Calculated properties

* cubic GeS [Fm3̄m, no. 225], at 5 GPa: DFT-PBEsol lattice constant a 5.228 Å, density 4.865 g/cm³, mean distance to the nearest neighbour 2.614 Å, shortest distance from Ge to its first shell of neighbours 2.614 Å, longest distance from Ge to its first shell of neighbours 2.614 Å, change in volume -5.957 %; vs measured: GeS (amorphous) at ambient pressure: density 3.31 g/cm³ (red-brown form, specific gravity)
* CdHgBe₂Se₄ [P3m1, no. 156], using the CdHgBe₂S₄ cell parameters: DFT-PBEsol computed smallest direct gap 0.801 eV
* HfTi₃Si₄ [Pmmm, no. 47]: DFT-PBE (remark: doubtful: it includes the strain energy of another functional's geometry) formation energy -0.5 eV per atom
* InAl₄P₅ [R3m, no. 160]: PET-OMAD-S (machine-learned potential) shear modulus (Hill average) 38.78 GPa, Young's modulus (Hill average) 99.88 GPa, elastic constant C11 137.4 GPa, elastic constant C12 52.63 GPa, elastic constant C13 43.87 GPa, elastic constant C33 150.8 GPa
* In₂PAs [P4̄m2, no. 115]: DFT-PBE formation energy -0.2 eV per atom
* tetragonal InTe: DFT-PBE lattice constant a 8.629 Å, lattice constant c 7.231 Å, density 5.981 g/cm³, mean distance to the nearest neighbour 3.049 Å, shortest distance from In to its first shell of neighbours 2.861 Å, longest distance from In to its first shell of neighbours 3.643 Å; vs measured: a = 8.444, c = 7.136 Å (B37), density 6.29 g/cm³ (298 K)
* Al₃As₂Sb [I4̄m2, no. 119]: PET-OMAD-S (machine-learned potential) volume 25 Å³ per atom
* WHfSe₂Te₂ [P6̄m2, no. 187], using the WMoSe₂Te₂ cell parameters: rev-vdW-DF2 computed band gap 0.0 eV
* HgBe3S4 [Cm]: SevenNet-0 (machine-learned potential) formation energy -0.7 eV per atom
* CdZnSSe [P3m1, no. 156], +1.5% (0001) biaxial strain: DFT-PBEsol volume 24 Å³ per atom
* GeSiS₄ [I4̄, no. 82]: DFT-PBE electron effective mass 1.06 electron masses
* SnGaSbS4 [I-4m2]: DFT (LDA) density of states within about 0.2 eV of the Fermi level 0.245 states/eV per atom
* MgCoO₂ [Pmc2₁, no. 26], -1.5% (001) biaxial strain: DFT-PBEsol magnetic moment 0.0 μB per atom
* TaNb₄N₅ [R3̄m, no. 166], at 4 GPa: r²SCAN+rVV10 volume 11 Å³ per atom
* MoS₂, free-standing 2D crystal, uniaxial strain of -1.6% in the sheet plane, transverse to the shortest primitive vector: SevenNet-l3i5 (machine-learned potential) lowest optical phonon at the zone centre (negative if imaginary) 245.1 cm⁻¹
* MgScAlO₄ [R3m, no. 160], +0.5% (0001) biaxial strain: RPBE computed band gap 4.3 eV
* WVS₄, free-standing 2D crystal, +2.4% equibiaxial in-plane strain: DFT-r2SCAN work function 6.1 eV
* TiO₂ [P2₁/c, no. 14], using the HfO₂ cell parameters: DFT-PBEsol (remark: doubtful: a control may not isolate what it is meant to, or may not be quite as described) static dielectric constant 24; vs measured: unstrained TiO2 (rutile, P42/mnm): static permittivity 96 (293 K, at 3 GHz)
* Mg₂SiCO₆ [R32, no. 155]: SevenNet-l3i5+D3(BJ) (machine-learned potential) bulk modulus 72 GPa
* AgInCl₄ [C2/m, no. 12], -0.75% (100) biaxial strain: PET-OMAD-S+D3(BJ) (machine-learned potential) volume 23 Å³ per atom
* B2 RuAl, +1.5% (111) biaxial strain: PET-MAD-S 1.6 (machine-learned potential) lowest optical phonon at the zone centre (negative if imaginary) 295.5 cm⁻¹
* BAs [P6₃/mmc, no. 194]: rev-vdW-DF2 density 3.902 g/cm³, mean distance to the nearest neighbour 1.949 Å, lattice constant a 3.375 Å, mean distance from the As site to its 3 nearest neighbours 1.949 Å; vs measured: BAs (F-43m): density 5.22 g/cm³
* GeGaSbTe4, sheet: DFT-PBE mean distance to the nearest neighbour 2.898 Å, height between the outermost atoms 10.78 Å, lattice constant a 4.178 Å, mean distance from the Ga site to its 6 nearest neighbours 2.926 Å
* rocksalt MgS [Fm3̄m, no. 225]: DFT-PBEsol lattice constant a 5.180 Å, density 2.694 g/cm³, mean distance to the nearest neighbour 2.590 Å; vs measured: a = 5.19 Å (NaCl, 298 K), density 2.68 g/cm³ (cubic, 298 K)
* Sn4S3Se [Cmmm], +2.25% biaxial strain in the (001) plane, other dimensions held: DFT (LDA) computed band gap 0.0 eV; vs measured: SnS0.75Se0.25 (alloy, orthorhombic, Pnma): smallest direct gap 1.2 eV (film, UV-Vis transmission)
* AgFeNiAl [F-43m]: PET-OMat-S (machine-learned potential) lowest optical phonon at the zone centre (negative if imaginary) 121.0 cm⁻¹
* WMo₂VSe₈ [P6̄m2, no. 187], +1% (0001) biaxial strain: rVV10 density of states within about 0.4 eV of the Fermi level 0.172 states/eV per atom, spin polarisation near the Fermi level -25.33 %, largest spin moment on one atom 0.824 μB
* LiBiO₂ [P4mm, no. 99]: SevenNet-l3i5+D3(BJ) (machine-learned potential) formation energy -1.5 eV per atom
* beta-Ge₃N₄ [P6₃/m, no. 176], (0001) in-plane biaxial strain of +2%, no out-of-plane cell relaxation: DFT-PBEsol computed band gap 1.2 eV
* hexagonal diamond Si [P6₃/mmc, no. 194], +1% uniaxial deformation along [11̄00], cell otherwise fixed: modified Tersoff (force field) lowest optical phonon at the zone centre (negative if imaginary) 189.0 cm⁻¹
* ZrPtGe [F4̄3m, no. 216]: GW (G₀W₀@PBE) computed band gap 1.6 eV
* TiNbN₂ [C2/m, no. 12]: PET-OMAD-S (machine-learned potential) formation energy -1.6 eV per atom